crystal  symmetry  system  functional  result  measured
InAlP2  P3m1  (11-20) surface, 6.0 Å film  HSE06@PBE  calculated band gap 1.82 eV  Al0.5In0.5P (alloy, F-43m): smallest direct gap = 2.69 eV (film, 5 K)
GeMgN4SiSn  P1  -  PBE  mean distance from Sn to its 4 nearest neighbours 2.362 Å  -
tantalum trialuminide (TaAl3)  -  (100) film, ~8 Å thick, outermost Al replaced by In  r²SCAN  work function 4.33 eV  -
(010) CdHg2Te5Zn2 surface  Imm2  6.7 Å thick  r²SCAN  electron affinity 3.85 eV  -